r²SCAN+rVV10 gives PtGeS (space group Pca21) a density of 9.79 g/cm³, an energy above competing phases of -232 meV/atom and a cohesive energy of 5.11 eV/atom. r2SCAN gives defect chalcopyrite ZnGa2S4 a bulk modulus of 51 GPa. r2SCAN predicts that SnVO4 (space group I41md) (remark: the magnetic order is undecided) has a magnetic moment of 0.17 μB/atom. r2SCAN predicts that the (100) surface of Mn3Fe3Ga2 (space group P-4m2) has a surface energy of 1.84 J/m2. r2SCAN gives LiLaNi (space group Cmcm) a density of 4.93 g/cm³, an energy above competing phases of 18 meV/atom, a cohesive energy of 3.55 eV/atom and a states at Fermi level of 0.80 per eV per atom. r2SCAN gives the (103) surface of Co2Al (space group P4/mmm) a work function of 4.85 eV. r2SCAN gives the (132) surface of Hf3MoZn2 (space group Cmmm) a surface energy of 2.03 J/m2. r2SCAN predicts that Hf2Fe3Si (space group P6_3/mmc) has a shear modulus of 113 GPa and a Young's modulus of 277 GPa. PBEsol+DMFT at 600 K with a fixed double counting, paramagnetic predicts that Ti2GeN (space group P6_3/mmc) has a paramagnet's gap by DMFT of 0.0 eV, a mass enhancement by DMFT of 1.17, an electronic heat capacity coefficient γ by DMFT, per formula unit of 5.8 mJ/(mol K²), a largest instantaneous local moment along one axis by DMFT of 1.56 μB and a paramagnet's largest lasting local moment along one axis by DMFT of 0.10 μB. r2SCAN gives Ba2ZnSi2O7 (space group P-42_1m) a formation energy of -3.00 eV/atom. the RPA on formation and cohesion (on r²SCAN's orbitals) predicts that Ba3(PO4)2 (space group R-3m) has a cohesive energy by the RPA of 5.60 eV per atom and a formation energy by the RPA of -3.16 eV per atom. Experiment gives it a formation enthalpy of -992 kcal/mol (298 K). the RPA on formation and cohesion (on r²SCAN's orbitals) gives CaMo6Se8 (space group R-3) a cohesive energy by the RPA of 4.70 eV per atom and a formation energy by the RPA of -0.793 eV per atom. r2SCAN gives the (130) surface of LaIr2Ga3 (space group Cmcm) a work function of 3.75 eV. r2SCAN predicts that the (101) surface of Sc3RuSi3 (space group Pnma) has a work function of 3.58 eV. r2SCAN predicts that PbAl2O(BO3)2 (space group R32) has a density of 3.86 g/cm³, an energy above competing phases of 48 meV/atom and a cohesive energy of 6.19 eV/atom. the RPA on formation and cohesion (on r²SCAN's orbitals) gives LiCaN (space group Pnma) a cohesive energy by the RPA of 3.30 eV per atom and a formation energy by the RPA of -0.714 eV per atom. As measured, LiCaN (Pnma) has a formation enthalpy of -217 kJ/mol (powder, high-temperature oxide melt drop solution calorimetry).